Calculated properties

With DFT-PBEsol, we obtain for Mn2Pt3Ni3 (Pmmm) a lattice constant a of 3.658 Å, a lattice constant b of 3.736 Å, a lattice constant c of 7.441 Å, a density of 14.23 g/cm³, a mean distance to the nearest neighbour of 2.573 Å and a mean distance from Mn to its 12 nearest neighbours of 2.620 Å. Measurements on KNbO3 (orthorhombic perovskite, Amm2) find a formation enthalpy of -1336 kJ/mol (powder, 298 K, oxide melt solution calorimetry with thermochemical cycle). Calculations on potassium niobium oxide (P4mm) with DFT-PBE yield an energy of formation of -2.53 eV/atom. Calculations on HfZrTi2Nb2N6 (P3m1) (1 + 1 superlattice) with r2SCAN+rVV10 yield a volume of 10.7 Å³/atom. Calculations on a two-dimensional structure of Bi2SeTe2 (two layers, turned 180°, Te over Te) with PBE+D3(BJ) yield a binding energy of the two layers of 0.232 J/m². Calculations on a two-dimensional structure of cadmium(II) fluoride with DFT (LDA) yield a calculated band gap of 3.62 eV. Calculations on a sheet of BiSbSe3 (two layers, turned 180°, Se over Sb) with vdW-DF-C09 (remark: doubtful) yield an ionization energy of 5.42 eV. With MACE-MPA-0 (machine-learned potential), we obtain for MnFePtNi (R3m) (remark: not the ground state) an energy of formation of -0.01 eV/atom. With DFT-PBEsol, we obtain for CsRbCu2S4 (Amm2) (3 + 3 superlattice) a hole mass (harmonic mean over directions) of 2.236 m_e. With PBEsol+D3(BJ), we obtain for Cs2Cd2Br3Cl3 (R-3m) (2 + 2 superlattice) a calculated band gap of 0.85 eV. With DFT (r2SCAN), we obtain for ScInAlN3 (Cm) (remark: doubtful: it includes the strain energy of another functional's geometry) an energy of formation of -1.17 eV/atom. Calculations on HfV2TiSi8 (Amm2) with DFT-PBEsol yield a volume of 13.8 Å³/atom. Calculations on antiperovskite Ti3InC (Pm-3m) with DFT-PBE (remark: doubtful: it includes the strain energy of another functional's geometry) yield an energy of formation of -0.57 eV/atom. With Stillinger-Weber (force field), we obtain for HgZnSTe (P3m1) a shear modulus (Hill average) of 23.79 GPa, a Young's modulus (Hill average) of 63.56 GPa, an elastic constant C11 of 98.41 GPa, an elastic constant C12 of 50.85 GPa, an elastic constant C13 of 45.18 GPa and an elastic constant C33 of 102.0 GPa. As measured, V (Im-3m) has a volume of 13.72 Å³/atom (diffraction). Calculations on vanadium (Im-3m) with DFT (LDA) yield a volume of 12.6 Å³/atom. With MACE-MPA-0 (machine-learned potential), we obtain for InAlO3 (P63/mmc) a volume of 11.2 Å³/atom. With DFT-PBE, we obtain for Ta2WCo (Fm-3m) a volume of 15.9 Å³/atom. Calculations on Li4TeSeO6 (P1) (1 + 1 superlattice) with SevenNet-0 (machine-learned potential) yield an elastic Debye temperature of 338.8 K. With PET-OMat-S (machine-learned potential), we obtain for ordered Mo0.5W0.5N (P3m1) (2 + 2 superlattice) a shear modulus (Hill average) of 205.5 GPa, a Young's modulus (Hill average) of 519.7 GPa, a highest zone-centre vibration of the computed cell of 621.0 cm⁻¹, a Poisson's ratio (Hill average) of 0.265, a longitudinal speed of sound in a polycrystal of 7.157 km/s and a transverse speed of sound in a polycrystal of 4.048 km/s. With hybrid DFT (HSE06), we obtain for a two-dimensional structure of InSbSe2Te (two layers, parallel, Te over Se) (remark: doubtful) an electron affinity of 5.80 eV. Calculations on TaVNb2N4 (Pmm2) (2 + 2 superlattice) with PET-OMat-S (machine-learned potential) yield an energy of formation of -1.14 eV/atom. With DFT (LDA), we obtain for ordered Mg0.5Zn0.5S (P3m1) a hole mass (harmonic mean over directions) of 0.458 m_e. With DFT-PBEsol, we obtain for a two-dimensional structure of silicon ditelluride (two layers, parallel, Te over a deeper Te) a density of states within about 0.2 eV of the Fermi level of 0.473 states/eV per atom. Calculations on Y2Ag2MgSn (P3m1) (1 + 1 superlattice) with DFT (r2SCAN) yield a volume of 24.0 Å³/atom. With DFT-PBE, we obtain for MoO3 (Pm-3m) (remark: doubtful) a density of states within about 0.4 eV of the Fermi level of 0.201 states/eV per atom. Calculations on La2ScAlO6 (P4/mmm) (1 + 1 superlattice) with DFT (r2SCAN) yield an energy of formation of -3.62 eV/atom. Calculations on W6ReMo (P2/m) (1 + 1 superlattice) with DFT (r2SCAN) yield an energy of formation of 0.02 eV/atom. With DFT-PBEsol, we obtain for MgCdSeS (I212121) (1 + 1 superlattice) a volume of 25.3 Å³/atom. Calculations on a two-dimensional structure of cadmium(II) bromide (two layers, parallel, Br over Cd) with rev-vdW-DF2 yield a lattice constant a of 4.003 Å, a mean distance to the nearest neighbour of 2.801 Å, a height between the outermost atoms of 9.515 Å and a spacing of the two layers' centres of 6.350 Å. With DFT (r2SCAN), we obtain for Fe4Sb2TeSe (P-6m2) (2 + 2 superlattice) a net moment of 0.98 μB/atom. With DFT (r2SCAN), we obtain for TaHfVC2 (R3m) (remark: doubtful) a density of states within about 0.4 eV of the Fermi level of 0.354 states/eV per atom. Calculations on a two-dimensional structure of indium monosulfide with r2SCAN+D3(BJ) (remark: doubtful: it includes the strain energy of another functional's geometry) yield an energy of formation of -0.71 eV/atom. Calculations on a two-dimensional structure of gallium(II) selenide (two layers, turned 180°, Se over Ga) with PBE+D3(BJ) yield an ionization energy of 5.46 eV.